Calculated properties

Task: estimate the r2SCAN+rVV10 result for CsKSe (P63/mmc).
Answer: magnetic moment 0.00 μB per atom

Q: What does hybrid DFT (HSE06) give for tetragonal GeNa₄O₄ (P-42₁c)?
A: The calculated E_g (direct) is 4.66 eV.

Q: What does hybrid DFT (HSE06) give for tetragonal GaO₈ScTa₂ (P-4m2)?
A: The ΔE_f is -2.90 eV per atom.

Task: estimate the DFT (PBE) result for orthorhombic AsCrS (Pmn2₁).
Answer: atomic volume 17.6 Å³ per atom

Q: What does r2SCAN+rVV10 give for alpha-Cs2CdI4 (P21/m)?
A: The atomic volume is 47.4 Å³ per atom.
In experiments on it, the volume is 48.51 Å³/atom (diffraction).

Q: What does DFT (r2SCAN) give for orthorhombic O₆Po₂Tl (Immm)?
A: The atomic volume is 13.1 Å³ per atom.

Q: What does DFT (PBE) give for trigonal F₉KZr₂ (P-3m1)?
A: The magnetic moment is 0.00 μB per atom.

Q: What does r2SCAN+rVV10 give for monoclinic As₂H₂KO₈Sc (C2/c)?
A: The magnetic moment is 0.00 μB per atom.